Computed values

As measured, HfO2 (phase not stated) has a band gap of 5.8 eV (approximate value). rutile hafnium(IV) oxide in No. 136 was studied in GW (G₀W₀@PBE), where its computed band gap equals 5.66 eV.
Within DFT-PBEsol, CeRhCd₂In₃ in No. 115 ((100) biaxial strain, ε∥ = +3%, ε⊥ = 0) is found to have a computed band gap of 0.00 eV.
WCrO₆ in No. 191 was studied in DFT-PBEsol, where its computed band gap equals 0.00 eV.
HfWN₂ in No. 44 was studied in DFT (r2SCAN), where its computed band gap equals 0.00 eV.
SrCaZrTiO₆ in No. 85 was studied in AM05, where its computed band gap equals 2.70 eV.
A 2D sheet of aluminium nitride (εxx = +1.6%, other strain components zero, x ∥ shortest lattice vector) was studied in DFT-PBE, where its computed band gap equals 2.82 eV.
When Nb2O5 (phase not stated) is measured, the band gap is 3.4 eV (n-type). diniobium pentoxide in No. 25 was studied in PBE0@PBE, where its computed band gap equals 4.00 eV.
SrCaBr4 in P4/nmm (on the lattice of SrPbBr4) was studied in HSE06@PBE, where its computed band gap equals 3.96 eV.
Within rev-vdW-DF2, TaNbO₅ in No. 6 (+1.5% isotropic strain within the (001) plane) is found to have a computed band gap of 1.57 eV.
Within GW (G₀W₀@PBEsol), ScGa₂AlN₄ in No. 111 (+1% isotropic strain within the (001) plane) is found to have a computed band gap of 3.67 eV.
In the lab, ZnGeN2 (Pna21) shows a band gap of 3.2 eV (powder, diffuse reflectance at room temperature). zinc germanium dinitride in No. 46 was studied in DFT (r2SCAN) (remark: doubtful: the gap is so narrow that the bands may be crossed or inverted), where its computed band gap equals 0.09 eV.
As measured, unstrained MgSnN2 (alloy, Fm-3m) has a band gap of 2.3 eV. Within hybrid DFT (HSE06), magnesium tin nitride in No. 156 (in the unit cell of MgGeN₂) is found to have a computed band gap of 1.53 eV.
As measured, CaSnO3 (Pnma) has a band gap of 4.4 eV (powder, diffuse reflectance). cubic perovskite calcium metastannate was studied in DFT-PBEsol, where its computed band gap equals 1.29 eV.
GeZr₂SiO₈ in No. 35 (in the unit cell of HfZr₂SiO₈) was studied in HSEsol, where its computed band gap equals 3.64 eV.
Fe₂CoPd in No. 123 (-3% isotropic strain within the (001) plane) was studied in DFT (r2SCAN), where its computed band gap equals 0.00 eV.
Within PBE0@PBE, a sheet of GaSe is found to have a computed band gap of 3.28 eV.